Simulation summary

| Formula | Space group | System | Theory | Computed lowest direct bandgap [eV] | measured |
|---|---|---|---|---|---|
| tetragonal lead zirconate titanate 50/50 | P4mm, tetragonal | - | PBEsol | 2.823 | - |
| orthorhombic HfZr2TiO8 | C222, orthorhombic | - | PBEsol0 | 5.314 | - |
| trigonal ordered Mg0.5Zn0.5O | P3m1, trigonal | +1.6% strain along the [0001] axis, no transverse cell relaxation | HSE06@PBE | 3.388 | Mg0.5Zn0.5O (alloy, P63mc): band gap = 4.5 eV (film) |
| Cd3HgSTe3 | Pmm2 | on the lattice of Zn3HgSTe3 | PBEsol | 0.284 | - |
| trigonal BaGaGeH | P3m1, trigonal | cell parameters taken from SrGaGeH | PBE | 0.415 | - |
| tetragonal GaBP2 | P-4m2, tetragonal | cell parameters taken from InBP2 | HSE06 | 1.812 | - |
| rhombohedral Sc2InAlO6 | R3, rhombohedral | +2% biaxial strain parallel to (0001) | SCAN | 3.580 | - |
| orthorhombic Ta3SbO10 | Amm2, orthorhombic | - | r2SCAN | 3.617 | - |
| 14H-SiC | P3m1 | at 7.5 GPa | PBE0@PBE | 4.632 | SiC (3C, F-43m) at ambient pressure: smallest direct gap = 6.0 eV (298 K) |
| tetragonal ordered ZnS0.5Se0.5 | P-4m2, tetragonal | under uniaxial strain of -1.5% in the [100] direction | PBEsol | 1.494 | - |
| tetragonal Na2HgI4 | I-4, tetragonal | -2% biaxial strain parallel to (001) | HSE06@PBE | 3.194 | - |
| wurtzite indium monophosphide | P63mc, hexagonal | - | RPBE | 0.456 | InP (P63mc): band gap = 1.42 eV (nanostructure, 300 K, photoluminescence) |
| cubic rubidium auride | Pm-3m, cubic | +0.75% biaxial strain parallel to (001) | HSE06@PBE | 2.045 | - |
| monoclinic YAlGa2N4 | Pm, monoclinic | - | HSE06+D3(BJ)-ATM | 3.222 | - |
| orthorhombic NaScSe2O6 | Pnma, orthorhombic | +6.75% [010]/[100] shear strain | mBJ | 4.920 | unstrained NaScSe2O6 (Pnma): optical gap = 5.5 eV (298 K, UV-vis diffuse reflectance) |
| TiSiC2 | P3m1 | on the lattice of HfSiC2 | HSE06 | 1.752 | - |
| rhombohedral SbGaS3 | R3c, rhombohedral | at p = 0.5 GPa | PBE0@PBE | 2.098 | - |
| cubic ordered Sn0.5Si0.5O2 | F-43m, cubic | - | GW (G0W0@PBE) | 5.830 | - |
| monoclinic InGaAlP3 | Cm, monoclinic | under uniaxial strain of +1% in the [010] direction | PBE0@PBE | 3.108 | - |
| NbSeSBr2 | - | atomically thin sheet | PBE | 1.478 | - |
| AlGa2P3 | I-4m2 | - | mBJ | 2.590 | - |
| trigonal ordered ZnS0.75Se0.25 | P3m1, trigonal | - | PBEsol | 1.560 | - |
| rhombohedral CdHgZn3S5 | R3m, rhombohedral | -2.25% biaxial strain parallel to (11-20) | PBEsol | 0.706 | - |
| hexagonal CsSr2AsCl2 | P-6m2, hexagonal | +2.25% [0001]/[1-100] shear strain | GW (G0W0@PBE) | 1.081 | - |
| clinoenstatite-type magnesium metagermanate | - | - | HSE06@PBE | 4.662 | MgGeO3 (Pbca): optical gap = 5.68 eV (polycrystal, 295 K, diffuse reflectance) |
| zinc blende ZnS | F-43m | - | PBE | 2.358 | band gap = 3.84 eV (β, zincblende) |
| tetragonal ordered MgSe0.25Te0.75 | P-4m2, tetragonal | - | HSE06@PBE | 2.996 | - |
| β-hafnium chloronitride | - | +0.8% biaxial strain parallel to (0001) | PBE+D3(BJ) | 2.467 | unstrained HfNCl (R-3m): smallest direct gap = 4.0 eV (powder, optical spectroscopy) |
| Ga4TeSe3 | P3m1 | - | PBE+D3(BJ) | 0.450 | - |
| tetragonal lithium hexafluorotitanate | P42/mnm, tetragonal | cell parameters taken from Li2MnF6 | PBEsol0 | 7.454 | - |
| monoclinic LaScSi2O7 | C2, monoclinic | - | HSE06 | 6.623 | - |
| rhombohedral Y2ScGaN4 | R-3m, rhombohedral | - | PBEsol | 1.330 | - |